First-principles data

At the r²SCAN level, SrNd2O4 (strontium neodymium oxide) in Fd-3m shows a density of 5.59 g/cm³ and an energy above competing phases of 52 meV/atom.

According to r²SCAN, the (101) face of Ca3Nb2O8 (calcium niobium oxide) in I41/a has an ionization potential of 6.42 eV.

According to HSE06, NaSrHfSbO6 in F-43m has a computed band gap of 5.44 eV.

At the r²SCAN level, Rb2BaPt2(CN)8 in P4/mmm shows a volume of 20.3 Å³ per atom. In the lab, it shows a volume of 20.13 Å³/atom (298 K, diffraction).